Calculated properties

| formula | symmetry | expt. | method | V/N [Å^3/atom] |
|---|---|---|---|---|
| CrMnPt2 | P4/mmm, #123 | - | DFT-r2SCAN | 14.5 |
| Na2H2S3O10F2 | P1, #1 | - | r2SCAN+rVV10 | 13.1 |
| chalcopyrite-type BeSiP2 | - | - | DFT-HSE06 | 16.6 |
| WBe22 | Fd-3m, #227 | - | DFT-r2SCAN | 8.4 |
| ErPt2Si | R-3m | - | DFT-PBE | 17.4 |
| Nb5Bi4 | I4/m | - | DFT-r2SCAN | 22.9 |
| naumannite (Ag2Se) | - | volume = 19.80 Å³/atom (diffraction) | r2SCAN+D4 | 19.7 |
| LiMn3O6 | P2/m, #10 | - | r2SCAN+U | 12.1 |